Formula  Symmetry  System  measured  Theory  Remark  Volume [Å³ per atom]
orthorhombic CdP$_2$  -  ε$_{biax}$ = -2.4% in the (001) plane  unstrained CdP2 (Pna21): volume = 23.07 Å³/atom (diffraction)  HSE06  -  22.9
InGaPSb  Pmm2  -  -  CHGNet 0.3.0 (machine-learned potential)  doubtful: it relaxed to a cell whose proportions differ from the given one's by over 8%  27.3
Li2RbPS4  I-42m  -  -  PBEsol  -  21.9
barium tin sulfide (Ba$_3$SnS$_4$)  Pmm2  at a pressure of 8 GPa  -  PBEsol+D3(BJ)  -  24.2
LiMgH3  R3c  -  -  LDA  -  8.9
scandium titanium indium carbide (ScTi$_2$InC)  P4/mmm  -  -  HISS+SOC  -  15.9
LiSrP  P-6m2  -  -  PBEsol  -  21.8
NaSnIrH6  P3m1  -  -  r²SCAN+rVV10  -  10.7
magnesium zirconium nitride (MgZr$_3$N)  Pmmm  ε$_{biax}$ = -2.4% in the (100) plane  -  PBEsol  -  17.9
cesium bismuth nitride (CsBiN)  C2/m  -  -  r²SCAN+SOC  -  37.7
cesium iodide (CsI$_3$)  R$\bar{3}$m  -  CsI3 (Pnma): volume = 47.45 Å³/atom (diffraction)  PET-OMat-S (machine-learned potential)  -  52.3
Rh$_3$Cu$_6$InSn$_2$ intermetallic  C2/m  -  -  HSE06  -  14.4
beta-WB  -  +0.5% uniaxial deformation along [001]  unstrained WB (I41/amd): volume = 10.27 Å³/atom (diffraction)  PBEsol  -  10.3
CsVOBrCl$_3$  P1  ε$_{biax}$ = +2% in the (100) plane  -  LDA  -  25.2
CsLi$_2$Bi intermetallic  Pmmn  -  -  HSE06  -  33.5
zirconium nickel silicide (ZrNi$_2$Si$_2$)  I4/mmm  -  volume = 13.61 Å³/atom (diffraction)  r²SCAN+SOC  -  13.6